When ordered In$_{1.5}$Al$_{0.5}$NSb (space group #35) (at a pressure of 1 GPa) is calculated with r2SCAN meta-GGA, the density of states within about 0.2 eV of the Fermi level is 0.243 states/eV per atom.
When Zn6STe5 (space group P-4m2) is calculated with r2SCAN meta-GGA, the calculated band gap is 1.65 eV.
When cubic SrTiO$_{3}$ is calculated with GGA-PBEsol, the lowest optical phonon at the zone centre (negative if imaginary) is -78.95 cm⁻¹ and the mean electronic relative permittivity is 6.322. Measurements on it find an electronic permittivity of 5.2 (perovskite).
When ordered W$_{0.5}$Mo$_{0.5}$Se$_{2}$ (space group #187) (under biaxial strain of +1.6% in the (0001) plane) is calculated with PBE+D3(BJ), the strain normal to the (0001) plane is -0.612 %.
When Cd4S2SeTe (space group Cmmm) is calculated with GGA-PBEsol, the formation energy is -0.40 eV/atom.
When MoAlB MAB phase (at a pressure of 10 GPa) is calculated with SCAN, the density of states within about 0.2 eV of the Fermi level is 0.204 states/eV per atom.
When ordered InAs$_{0.5}$Sb$_{0.5}$ (space group #115) (in the unit cell of In$_{2}$PSb) is calculated with r2SCAN meta-GGA, the elastic constant C44 is 32.73 GPa, the Poisson's ratio (Hill average) is 0.324, the longitudinal speed of sound in a polycrystal is 4.048 km/s, the transverse speed of sound in a polycrystal is 2.065 km/s and the elastic Debye temperature is 221.2 K.
We ran SevenNet-0 (machine-learned potential) on MgZnO2 (space group P3m1) (P3m1 order with 25% unlike pairs) and found that its volume is 12.3 Å³/atom.
When Au2O (space group Pn-3m) is calculated with PBEsol+D3, the calculated band gap is 0.00 eV.
When IrNiSi2 (space group Pmm2) is calculated with r2SCAN meta-GGA, the density of states within about 0.2 eV of the Fermi level is 0.269 states/eV per atom and the mean Fermi velocity is 5.678 10⁵ m/s.
We ran AM05 on LaYO$_{3}$ (space group #164) and found that its electron effective mass is 1.04 m_e.
When ordered In$_{0.5}$Ga$_{0.5}$AlO$_{3}$ (space group #8) (under biaxial strain of +1% in the (001) plane) is calculated with GGA-PBE, the calculated band gap is 1.88 eV.
When Cr$_{2}$NF (space group #166) is calculated with MACE-MPA-0 (machine-learned potential) (remark: without LO-TO splitting), the highest zone-center phonon is 311 cm-1.
When MnCoPd$_{3}$Cu$_{3}$ (space group #115) is calculated with GGA-PBEsol, the density of states within about 0.2 eV of the Fermi level is 1.136 states/eV per atom, the spin polarisation near the Fermi level is -72.79 % and the largest spin moment on one atom is 3.794 μB.
We ran DFT-LDA on trigonal Mg$_{3}$Sb$_{2}$ and found that its volume is 25.3 Å³/atom. Measurements on it find a volume of 26.18 Å³/atom (diffraction).
We ran r2SCAN meta-GGA on Mn2Ni4HgGe (space group R-3m) and found that its magnetic moment is 1.18 μB/atom.